Q: What does hybrid DFT (HSE06) give for β-magnesium molybdate (-2.25% biaxial strain in the (001) plane)?
A: The cell volume per atom is 13.0 A^3/atom.
In the lab, unstrained MgMoO4 (C2/m) shows a volume of 13.23 Å³/atom (293 K, diffraction).

Q: What does MACE-MPA-0 (machine-learned potential) give for Au3MnTi4 (space group P4/mmm)?
A: The cell volume per atom is 16.2 A^3/atom.

Task: estimate the hybrid DFT (HSE06) result for Pb4STe3 (space group P4/mmm) (+2% uniaxial strain along [001]).
Answer: cell volume per atom 33.3 A^3/atom

Task: estimate the DFT (r2SCAN) result for Co3RuNb2 (space group R-3m) (+3% biaxial strain in the (0001) plane).
Answer: cell volume per atom 13.6 A^3/atom

Task: estimate the EAM (force field) result for L12 TiPd3 (space group Pm-3m).
Answer: cell volume per atom 15.7 A^3/atom
In experiments on it, the volume is 13.94 Å³/atom (diffraction).

Q: What does hybrid DFT (HSE06) give for AlGa4Ir (space group I4/mcm) (-1.2% biaxial strain in the (001) plane)?
A: The cell volume per atom is 16.4 A^3/atom.

Q: What does DFT-PBEsol give for Pt5Zn3 (space group Cmmm) (-1% uniaxial strain along [001])?
A: The cell volume per atom is 14.3 A^3/atom.

Q: What does optPBE-vdW give for Al4P2AsSb (space group P3m1)?
A: The cell volume per atom is 23.8 A^3/atom.

Task: estimate the PET-MAD-S 1.6 (machine-learned potential) result for ZnAl2SnN4 (space group I-42m).
Answer: cell volume per atom 11.8 A^3/atom

Q: What does DFT-PBEsol give for Ni7Mn5 (space group Cmmm) (remark: doubtful)?
A: The cell volume per atom is 10.8 A^3/atom.

Task: estimate the DFT-PBEsol result for Al4RuRh2 (space group R3m) (+1% biaxial strain in the (0001) plane).
Answer: cell volume per atom 14.6 A^3/atom

Task: estimate the optB88-vdW result for rock-salt SrO (space group Fm-3m).
Answer: cell volume per atom 17.3 A^3/atom
Measurements on SrO (Fm-3m) find a volume of 17.18 Å³/atom (diffraction).

Task: estimate the PET-OMat-S (machine-learned potential) result for Mo2Co2Nb3 (space group R-3m).
Answer: cell volume per atom 15.5 A^3/atom

Task: estimate the PET-OMat-S (machine-learned potential) result for alpha-cesium perrhenate (space group I41/amd) (at 8 GPa).
Answer: cell volume per atom 17.9 A^3/atom

Task: estimate the rev-vdW-DF2 result for Pd4Te3SeCl8 (space group Cm).
Answer: cell volume per atom 23.2 A^3/atom

Q: What does CAM-B3LYP give for BiPb2I (space group R-3m) (remark: doubtful: it relaxed to a cell whose proportions differ from the given one's by over 8%)?
A: The cell volume per atom is 36.9 A^3/atom.

Q: What does rev-vdW-DF2 give for Se2S (space group P21) (at 4 GPa)?
A: The cell volume per atom is 22.0 A^3/atom.

Q: What does PET-MAD-S 1.6 (machine-learned potential) give for iridium trifluoride (space group R-3c)?
A: The cell volume per atom is 12.1 A^3/atom.
In the lab, IrF3 (R-3c) shows a volume of 12.13 Å³/atom (diffraction).

Task: estimate the rMS-RPBEl result for iron monophosphide (space group I4/mmm).
Answer: cell volume per atom 13.2 A^3/atom
Measurements on FeP (Pna21) find a volume of 11.65 Å³/atom (diffraction).

Task: estimate the r²SCAN+D3(BJ)-ATM result for C3H9ClSn (space group P21/m).
Answer: cell volume per atom 11.7 A^3/atom

Task: estimate the SCAN+rVV10 result for Sc2PdSb3 (space group P-4m2) (+0.75% biaxial strain in the (001) plane).
Answer: cell volume per atom 22.4 A^3/atom

Q: What does hybrid DFT (HSE06) give for CuRbCs4O2Se (space group P4/mmm)?
A: The cell volume per atom is 35.7 A^3/atom.

Task: estimate the DFT-PBEsol result for HfCd3Se2Br6 (space group P21/c).
Answer: cell volume per atom 30.3 A^3/atom

Task: estimate the PET-OMat-S (machine-learned potential) result for carbon dioxide (space group P6222).
Answer: cell volume per atom 8.3 A^3/atom
In the lab, CO2 (Pa-3) shows a volume of 14.82 Å³/atom (150 K, diffraction).

Task: estimate the DFT-PBEsol result for Rb2LiCdF6 (space group Fm-3m) (-0.5% biaxial strain in the (001) plane).
Answer: cell volume per atom 14.7 A^3/atom

Task: estimate the r²SCAN+D3(BJ) result for ReNbTaZrS8 (space group Cm).
Answer: cell volume per atom 19.5 A^3/atom

Q: What does rVV10 give for C2N2Te2Se (space group Pnma) (at 1 GPa)?
A: The cell volume per atom is 23.1 A^3/atom.

Task: estimate the PET-OMat-S (machine-learned potential) result for CoPtPdCu (space group F-43m).
Answer: cell volume per atom 13.7 A^3/atom

Task: estimate the DFT (r2SCAN) result for MnP-type molybdenum monoarsenide (space group Pnma) (-1% biaxial strain in the (001) plane).
Answer: cell volume per atom 16.1 A^3/atom

Task: estimate the DFT (LDA) result for MgPb2Se3 (space group Immm) (+3% biaxial strain in the (001) plane).
Answer: cell volume per atom 26.2 A^3/atom

Q: What does rSCAN give for SnTi (space group P63/mmc)?
A: The cell volume per atom is 26.9 A^3/atom.

Task: estimate the rev-vdW-DF2 result for Te3Se4 (space group C2/m) (at 6 GPa).
Answer: cell volume per atom 23.5 A^3/atom